DFT results

According to PET-OMat-S (machine-learned potential), GaAlN2 [I-42d] has a volume of 11.2 Å³ per atom.
According to r2SCAN+rVV10, NiPd2Sc3 [P4/mmm] has an energy of formation of -0.77 eV per atom.
In the lab, MgGeN2 (Pna21) shows a band gap of 4.28 eV (film, optical transmittance). At the DFT (r2SCAN) level, MgGeN2 [R-3m] (under biaxial strain of -1% in the (10-10) plane) shows a calculated band gap of 3.08 eV.
According to DFT-PBEsol, BaSiP2O8 [C2/m] (-3% [010] uniaxial strain) has a static permittivity of 8.4.
As measured, In5P2As3 (alloy, F-43m) has a band gap of 0.79 eV (film, 77 K, photoluminescence). According to M06-SX, In5P2As3 [C2] has a calculated smallest direct gap of 0.836 eV.
According to r2SCAN+SOC, CoErSi [P4/nmm] has a density of states within about 0.2 eV of the Fermi level of 1.844 states/eV per atom, a largest spin moment on one atom of 2.915 μB and a largest orbital moment on one atom, in size of 1.049 μB.
According to PET-OMat-S (machine-learned potential), Cd4S3Se [Cm] has a volume of 27.0 Å³ per atom.
According to hybrid DFT (HSE06), ZrCu2Na2S4 [C2/m] has a lowest optical phonon at the zone centre (negative if imaginary) of 65.88 cm⁻¹.